At the r2SCAN meta-GGA level, hexagonal TlPb [P63/mmc] shows a density of 11.17 g/cm³, an energy above competing phases of 19 meV/atom, a cohesive energy of 2.45 eV/atom and a states at Fermi level of 0.52 per eV per atom.
At the r2SCAN meta-GGA level, 3R-CuScO2 shows a formation energy of -2.59 eV/atom.
According to r2SCAN meta-GGA, fluorite-type PbF2 has a density of 7.83 g/cm³, an energy above competing phases of -199 meV/atom and a cohesive energy of 4.06 eV/atom. In experiments on it, the density is 7.728 g/cm³ (cubic, single crystal). In experiments on PbF2 (phase not stated), the cohesive energy is 244.2 kcal/mol (experimental atomization energy per formula unit).
According to r²SCAN+rVV10, for the best-conducting or the mean polarisation, orthorhombic MgZr2N3 [Immm] has an energy of the lowest plasmon for the best-conducting or the mean polarisation of 2.15 eV.
According to r2SCAN meta-GGA, the (114) surface of W7N [I4/m] has a surface energy of 3.27 J/m2.
According to r²SCAN+rVV10, triclinic Al9O12(NO2)F2 [P1] has a shear modulus of 53 GPa and a Young's modulus of 132 GPa.
According to r2SCAN meta-GGA, orthorhombic CaCoO3(120) surface [Pnma] has a surface energy of 0.93 J/m2.
At the HSE06 hybrid DFT level, NiAs-type MgTe shows a calculated least direct gap of 2.72 eV. As measured, MgTe (F-43m) has a band gap of 3.6 eV.
At the r2SCAN meta-GGA level, cubic PrH2 shows a plasma energy in r2SCAN of 4.25 eV, a resistivity at 300 K of a square wire 8 nm wide in r2SCAN of 35.2 μΩ cm, a phonon-limited resistivity at 77 K by Ziman's formula in r2SCAN of 3.82 μΩ cm, a Drude lifetime of the electrons at 300 K in r2SCAN of 12.3 fs, a rise of the phonon-limited resistivity with temperature at 300 K in r2SCAN of 0.389 % per K and a ratio of the highest to the lowest resistivity by direction in r2SCAN of 1.00.
According to r2SCAN meta-GGA, trigonal Ba2Sc2O4(CO3) [P-3m1] has a density of 4.58 g/cm³, an energy above competing phases of 141 meV/atom and a cohesive energy of 6.28 eV/atom.
According to Boltzmann equation in PET-MAD, on a structure that the potential relaxed and DFT didn't, orthorhombic BaBiCuTe3 [Pnma] (temperature: 300) has a mean lattice thermal conductivity at 300 K by the Boltzmann equation in a learned potential of 0.74 W/(m K), a lattice thermal conductivity in its best direction at 300 K by the Boltzmann equation in a learned potential of 1.07 W/(m K), a lattice thermal conductivity in its worst direction at 300 K by the Boltzmann equation in a learned potential of 0.51 W/(m K), a ratio of the best direction's lattice thermal conductivity to the worst's at 300 K by the Boltzmann equation in a learned potential of 2.08, a mean lattice thermal conductivity with one isotope of each element at 300 K by the Boltzmann equation in a learned potential of 0.75 W/(m K) and a mean width of the phonons, as a share of their frequency, at 300 K by the Boltzmann equation in a learned potential of 4.62 %.
At the r2SCAN meta-GGA level, Al6Ge5 [R-3c] shows a bulk modulus of 74 GPa.
According to r²SCAN+rVV10, orthorhombic MgAl2Te4 [Pmm2] has a density of 4.32 g/cm³, an energy above competing phases of 58 meV/atom and a cohesive energy of 3.39 eV/atom.
According to r2SCAN meta-GGA, CaPt2Si2 [I4/mmm] has a formation energy of -0.96 eV/atom.
At the r²SCAN+U level, rhombohedral Cr2(SO4)3 [R-3] shows a largest atomic moment of 2.43 μB, a magnetisation of 0.00 T and a lead of parallel spins over the best other order of -2 meV per magnetic atom.
According to DD-RSH-CAM with spin-orbit coupling, tetragonal CsBa2GeO4F [I4/mcm] has a calculated excess of the least direct gap over the band gap by DD-RSH-CAM of 0.25 eV.
At the DD-r²SCANH with spin-orbit coupling level, triclinic Zr4O7(O2) [P1] shows a calculated band gap of 5.72 eV.
According to r²SCAN, for the best-conducting or the mean polarisation, monoclinic Ti2O2N [C2/m] has an energy of the lowest plasmon for the best-conducting or the mean polarisation of 1.93 eV.
At the AMSET without the carriers' screening of phonons (r²SCAN's bands fitted to HSE06's, with spin-orbit coupling) level, PdS2 [P21/c] (temperature: 600, bands: hse06, carriers: electrons, doping: 19) shows a rate at which polar phonons scatter electrons in the pure crystal at 600 K of 19.4 per ps and a Seebeck coefficient with 10¹⁹ electrons per cm³ at 600 K by AMSET of -479 μV/K.
At the r2SCAN meta-GGA level, triclinic MgAl2Ti3O10(001) surface [P-1] shows a surface energy of 1.25 J/m2.
According to r2SCAN meta-GGA, the (101) face of stalderite (TlCuZn2As2S6) (remark: perhaps lowered by a distortion) has a surface energy of 0.40 J/m2.
At the r²SCAN+U level, rhombohedral FeGaAl2O6 [R3] (temperature: 300, grain: 20) shows a share of the heat-carrying phonons' scattering that is by four-phonon collisions at 300 K by the Boltzmann equation in r2SCAN+U of 3.0 % and a free path beyond which half of the heat is carried at 300 K by the Boltzmann equation in r2SCAN+U of 77.1 nm.
At the r²SCAN+rVV10 level, tetragonal LiScAl2 [P4/mmm] shows a shear modulus of 41 GPa and a Young's modulus of 102 GPa.
At the r²SCAN+rVV10, from the optical spectrum level, cubic La4GeSe3 [Pm-3m] shows a plasma energy of the free electrons of 3.56 eV.
At the r2SCAN meta-GGA level, beta1-Cu3Al [Fm-3m] shows a width of the clear window above the lowest plasmon of 0.01 eV, a width of the hyperbolic range of photon energy of 0.00 eV, a chroma C* of 48, a lightness L* of 91, a redness a* of 5 and a yellowness b* of 48.
According to r²SCAN+rVV10, Cs2Cd3Te4 [Ibam] has a volume of 38.1 Å³/atom. In the lab, it shows a volume of 37.08 Å³/atom (diffraction).
According to a learned potential, quasi-harmonic to first order, on a structure that the potential relaxed and DFT didn't, hexagonal CaOs6Si4 [P-6m2] has a thermal expansion along c at 300 K by a learned potential of -12.8 10⁻⁶/K.
According to HSEsol, of the electrons alone, at long wavelengths, hexagonal GeSe [P63mc] has a birefringence of 0.933 and a refractive index of 2.485. In the lab, GeSe (Pnma) shows a refractive index of 4.25 (at 589 nm).
According to r²SCAN+U, rhombohedral Ca2Fe3Sb(PO4)6 [R3] (remark: without scattering by spins) has a lattice thermal conductivity along a at 300 K by the Boltzmann equation in r2SCAN+U of 1.47 W/(m K), a lattice thermal conductivity along b at 300 K by the Boltzmann equation in r2SCAN+U of 1.47 W/(m K), a lattice thermal conductivity along c at 300 K by the Boltzmann equation in r2SCAN+U of 1.17 W/(m K), a lattice thermal conductivity in its best direction at 300 K by the Boltzmann equation in r2SCAN+U of 1.47 W/(m K) and a mean lattice thermal conductivity with one isotope of each element at 300 K by the Boltzmann equation in r2SCAN+U of 1.37 W/(m K).
At the r²SCANh level, monoclinic HfTaO3N [P21] shows a net magnetic moment of 0.00 μB/atom.
At the r²SCAN+rVV10 level, In4Sn(PF6)4Cl2 [C2] shows a bulk modulus of 14 GPa.
According to r2SCAN meta-GGA, cubic Sc3ZrS4 [Pm-3m] has a density of 4.15 g/cm³, an energy above competing phases of 92 meV/atom and a states at Fermi level of 0.56 per eV per atom.